DFT results

HSE06+D3(BJ) gives rhombohedral GaAl4P4As (R3m, no. 160) a calculated band gap of 2.08 eV.

B3LYP gives silicon-I a calculated direct gap Eg,dir of 3.959 eV. Experiment gives it a smallest direct gap of 3.4 eV (diamond, approximate).

DFT-PBE gives monoclinic scandium gallium nitride (Sc2GaN3) (C2/m, no. 12) a ΔHf of -1.22 eV per atom.

DFT-HSE06 predicts that orthorhombic AuFeOTe (Cmme, no. 67) has a net magnetic moment μ of 0.00 μB/atom.

PET-OMAD-S (machine-learned potential) gives orthorhombic Ti-W-Cu compound TiWCu6 (Pmm2, no. 25) (remark: without LO-TO splitting) a highest-frequency Γ mode without LO–TO splitting of 271 cm-1.

DFT-PBEsol gives tetragonal LaSc2S4Cl (P4/mmm, no. 123) (remark: doubtful) a static k value of 15.1.

DFT-PBEsol gives tetragonal Ti-Ru-Ni-Al compound TiRuNiAl (P4mm, no. 99) (remark: doubtful) a mean Fermi velocity ⟨vF⟩ of 3.537 10⁵ m/s.

BLYP predicts that rhombohedral Li5Cl4Br (R-3m, no. 166) has an effective mass of electrons of 0.47 m0.

DFT-PBEsol predicts that rutile magnesium fluoride has an elastic tensor component C33 of 197.6 GPa, an elastic tensor component C44 of 51.95 GPa, a Hill-averaged Poisson ratio of 0.283, a polycrystalline longitudinal sound velocity of 7.299 km/s, an isotropic aggregate VS of 4.016 km/s and an elastic-constant Debye temperature TD of 599.4 K. In the lab, MgF2 (P42/mnm) shows a C33 of 199 GPa (tetragonal, single crystal, 298 K), a C44 of 56.5 GPa (single crystal), a Poisson's ratio of 0.271 (polycrystal, 293 K, hot pressed), a longitudinal speed of sound of 7.4 km/s (rutile, polycrystal), a transverse speed of sound of 4.14 km/s (rutile, polycrystal) and a Debye temperature of 535 K (tetragonal, single crystal).

MS2 predicts that orthorhombic Ti-Co-Ni-Al compound TiCoNi2Al2 (Amm2, no. 38) (under 4 GPa pressure) has a N(E) within ~0.2 eV of EF of 0.586 states/eV per atom.

DFT (LDA) gives trigonal CuGeAl2S5 (P3m1, no. 156) an atomic volume of 16.6 Å³/atom.

PET-OMat-S (machine-learned potential) predicts that orthorhombic Fe-Co-Pt-Ni compound FeCoPtNi (Pmmm, no. 47) (-1% axial strain in the [010] direction) has a strain-induced change in total energy of 0.525 meV atom⁻¹ and a σ (uniaxial, tension positive) of -1.338 GPa.

DFT-PBEsol predicts that orthorhombic platinum palladium silicide (PtPdSi) (Amm2, no. 38) ((001) biaxial strain, ε = -0.8%) has a N(E) within ~0.2 eV of EF of 0.207 states/eV per atom, a strain-induced change in total energy of 1.019 meV atom⁻¹ and an average in-plane stress (σxx + σyy)/2 (tensile > 0) of -1.433 GPa.

HSE06@PBE predicts that β-silver aluminate ((010) biaxial strain, ε = +2.4%) has a calculated band gap of 2.39 eV. When unstrained AgAlO2 (orthorhombic β, Pna21) is measured, the band gap is 2.95 eV.

DFT-r2SCAN predicts that pyrite-type MgTe2 (Pa-3) (+3% biaxial strain in the (111) plane) has an atomic volume of 30.8 Å³/atom. Measurements on unstrained MgTe2 (Pa-3) find a volume of 28.89 Å³/atom (diffraction).

DFT-PBE gives a two-dimensional crystal of indium gallium sulfide (InGaS2) an ionization energy of 6.34 eV.